CdAl₁₂Sn₅O₂₄ (Pm)
functional: the Bethe-Salpeter equation (on r2SCAN's bands)
E_b^BSE (lowest singlet exciton): 0.872 eV
first bright exciton's total oscillator strength: 0.13 per nm³
oscillator strength f of the lowest-energy bright exciton, maximized over light polarization: 0.4 per nm³
E(S_1) − E(T_1): 143.1 meV

SrB₅C₂N₂H₃ (Cm)
functional: HSE06
calculated E_gap: 3.06 eV

Re₂O₇ (P2₁/c)
functional: r2SCAN
average volume per atom: 15.3 Å³ per atom
experiment: Re2O7 (P212121): volume = 14.38 Å³/atom (diffraction)

Cs₂La₆Te₉(0001) slab (P6₃/mcm)
functional: r2SCAN+rVV10
WF: 1.29 eV

2H-NbS₂
functional: r2SCAN+rVV10
elongation of the equilibrium crystal shape: 1
flatness of the Wulff polyhedron: 4.29
Wulff area ratio A_{hkl}/A_total for the dominant form: 68 %
weighted surface energy of the Wulff shape: 0.42 J/m²
formation energy of a 5 nm nanoparticle: -1.133 eV per atom
Wadell sphericity of the Wulff polyhedron: 0.66

K₂Zr₆C₃O₆ (P-31m)
functional: r2SCAN
average volume per atom: 14.7 Å³ per atom

LiGdHg₇Zn₇Se₈S₈(110) slab (Cm)
functional: r2SCAN+rVV10
remark: perhaps lowered by a distortion
specific surface energy: 0.53 J/m²

LaAg₃₅(10-10) slab (P-6m2)
functional: LDA
specific surface energy: 1.09 J/m²

Ra(NO₃)₂(001) slab (P-1)
functional: r2SCAN+rVV10
specific surface energy: 0.26 J/m²

Li₂MgPtTi₂O₈ (P4₃2₁2)
functional: r2SCAN
ρ_calc: 5.07 g/cm³
decomposition energy ΔE_d (compound minus competing phases): 21 meV atom⁻¹
cohesive energy E_c: 5.55 eV per atom

Ca₃CdO₄ (I4/mmm), O vacancy defect
functional: the study of a defect in HSE06 (with r2SCAN+rVV10's lattice and size correction)
HSE06 energy separation between the deepest anion vacancy level and the nearer band edge: 1.59 eV
donor ionisation energy E_C − E_D calculated with HSE06: 1.05 eV

La₅ON₄ (I4/m)
functional: PBEsol
total magnetic moment per atom: 0.00 Bohr magnetons per atom

Zr₃Tl₂C₂ (R-3m)
functional: r2SCAN
average volume per atom: 17.9 Å³ per atom

Mn₂Cr₅SbO₁₂(10-10) slab (P-3m1)
functional: r2SCAN+U
specific surface energy: 1.76 J/m²

CuTaO₃ (C2/m)
functional: r2SCAN
G: 26 GPa
modulus of elasticity: 69 GPa

Li₂Sr₂Mg₂SiTe₃ (Pm)
functional: r2SCAN
G: 24 GPa
modulus of elasticity: 59 GPa

TaVB2 (Cmcm), pH: 1
functional: a Pourbaix diagram (r2SCAN, with tabulated energies of ions and oxides)
ΔG_pbx (pH 1, 0.3 V): 3.28 eV per atom
fraction of non-O, non-H atoms dissolved or released as gas at pH 1 and 0.3 V: 75 %
PBR based on oxygen-containing solid products (pH 1, 0.3 V): 1.0

BiMg₂VO₆(301) slab (Pnma)
functional: r2SCAN
specific surface energy: 0.79 J/m²

Rh₁₅Pt₉Sn₄ (C2/m)
functional: r2SCAN
enthalpy of formation: -0.17 eV per atom

CaPt₄P₆ (R-3)
functional: r2SCAN
average volume per atom: 17.1 Å³ per atom

Cs₄Li₄Cu₂Ga₂Se₅S₃ (C2)
functional: r2SCAN
r2SCAN electronic dielectric constant: 4.53

Ta6MoN7 (P-62m), (11-20) surface
functional: r2SCAN
specific surface energy: 2.56 J/m²

Hf3TaWSi3N (P-31m), (11-22) surface
functional: PBEsol
specific surface energy: 2.44 J/m²

Ti₅Nb₃B₈C₄ (R-3m), nonmagnetic calculation
functional: r2SCAN
average volume per atom: 9.5 Å³ per atom

BaAg₂SiSe₄ (I222)
functional: r2SCAN+rVV10
ρ_calc: 5.61 g/cm³
decomposition energy ΔE_d (compound minus competing phases): -13 meV atom⁻¹
cohesive energy E_c: 3.94 eV per atom
experiment: BaAg2SiSe4 (tetragonal, I-42m): density = 5.631 g/cm³ (calculated from X-ray cell)

Nb9Mo2C9 (P-1), (1-13) surface
functional: r2SCAN
specific surface energy: 1.91 J/m²

CuAlTe2 (P21/c)
functional: HSE06
calculated E_gap: 0.94 eV
experiment: CuAlTe2 (I-42d): band gap = 2.18 eV (single crystal, 80 K, absorption edge from transmission and reflection)

Pt₂CuSn₄ (R-3m)
functional: r2SCAN
G: 34 GPa
modulus of elasticity: 93 GPa

Ta₃CN₂ (P-62m)
functional: r2SCAN
enthalpy of formation: -1.00 eV per atom

MgZnTe2 (I-42d), neutral Zn vacancy
functional: r2SCAN
total magnetic moment difference (cell with one vacancy minus perfect cell): 1.98 Bohr magnetons

HfV₁₁O₁₈ (P1)
functional: r2SCAN
G: 95 GPa
modulus of elasticity: 249 GPa

YFe₄Pt₂(100) slab (P4₂/mnm)
functional: r2SCAN
specific surface energy: 1.93 J/m²